formula  space group  system  expt.  theory  remark  result
Cd4Al6O12S  I-43m, no. 217  -3% strain along [111], no Poisson relaxation  -  PBE  doubtful  directionally averaged hole effective mass (harmonic mean) 4.641 m_0
AlB2-type YB2  P6/mmm  -  -  LDA  -  density of states within about 0.2 eV of the Fermi energy 0.336 states/eV per atom; average electron speed at the Fermi level 5.947 10⁵ m/s
BaSrZrTiO6  Pmm2  -  -  TPSS  -  atomic volume 13.7 A^3/atom
Ag5PS4Cl2  Amm2, no. 38  -  a = 7.409, b = 11.143, c = 6.258 Å (diffraction, on the paper's own axes)  PBE  -  unit-cell edge length a 7.448 Å; b-axis lattice constant 11.23 Å; cell parameter along the c axis 6.353 Å; density ρ 4.807 g/cc; mean nearest-neighbor separation 2.352 Å; smallest first-neighbour distance of chlorine 2.615 Å
CoCrGe2  P2_1, no. 4  -  -  PW91  -  magnetization M 0.22 μ_B/atom
zinc-blende SiGe  F-43m  -  Si0.5Ge0.5 (diamond-type random alloy, Fd-3m): highest zone-centre phonon 490 cm⁻¹ (film, 300 K, Raman scattering)  GFN1-xTB (tight binding)  without LO-TO splitting  top zone-centre optical mode 332 cm^-1
Ge4Si3C  Pm  -  -  rev-vdW-DF2  -  atomic volume 19.3 A^3/atom
ordered Ga0.75In0.25As0.75Sb0.25  Cm, no. 8  -  -  GFN1-xTB (tight binding)  without LO-TO splitting  top zone-centre optical mode 243 cm^-1